{"compound": "Heusler Pd2TiSn", "method": "rev-vdW-DF2", "formation energy [eV per atom]": -0.61}
{"compound": "carlinite (thallium(I) sulfide)", "method": "PBE", "formation energy [eV per atom]": -0.35, "experimental value": "Tl2S (anti-CdI2 type): formation enthalpy -97 kJ/mol, or -0.335 eV/atom"}
{"compound": "monoclinic Cu6Sn5", "method": "HSE06", "volume [Å³ per atom]": 18.0, "experimental value": "volume 17.78 Å³/atom (diffraction)"}
{"compound": "RbTiO(PO4)", "space_group": "Pna21", "method": "r²SCANh", "formation energy [eV per atom]": -2.88}
{"compound": "orthorhombic palladium diselenide", "space_group": "Pbca", "method": "RPBE", "remark": "it relaxed far from the starting structure", "lattice constant a [Å]": 5.806, "lattice constant b [Å]": 5.970, "lattice constant c [Å]": 12.588, "experimental value": "a = 5.741, b = 5.866, c = 7.691 Å (powder, on the paper's own axes)"}
{"compound": "monoclinic sodium antimony disulfide", "system": "structure relaxed at the r²SCAN level", "method": "QSGW", "theoretical least direct gap [eV]": 2.31, "experimental value": "NaSbS2 (alloy, Fm-3m): smallest direct gap 2.0 eV (film, optical absorption)"}
{"compound": "SrHI3O9", "space_group": "P21/c", "system": "on the r2SCAN structure", "method": "LC-ωPBE", "theoretical least direct gap [eV]": 9.83}
{"compound": "Ni2TiAl", "space_group": "Fm-3m", "method": "r²SCANh", "formation energy [eV per atom]": -0.65}
{"compound": "orthorhombic dicalcium cuprate (Ca2CuO3)", "space_group": "Immm", "method": "vdW-DF3-opt2", "theoretical least direct gap [eV]": 0.39}
{"compound": "hexagonal Hg3AsS4Cl", "space_group": "P63mc", "method": "LDA", "volume [Å³ per atom]": 22.6}
{"compound": "monoclinic RbBiGeS4", "space_group": "P21/c", "method": "PBE", "volume [Å³ per atom]": 29.2, "experimental value": "volume 27.41 Å³/atom (153 K, diffraction)"}
{"compound": "tetragonal lanthanum copper oxytelluride (LaCuOTe)", "space_group": "P4/nmm", "method": "optB88-vdW", "formation energy [eV per atom]": -2.02}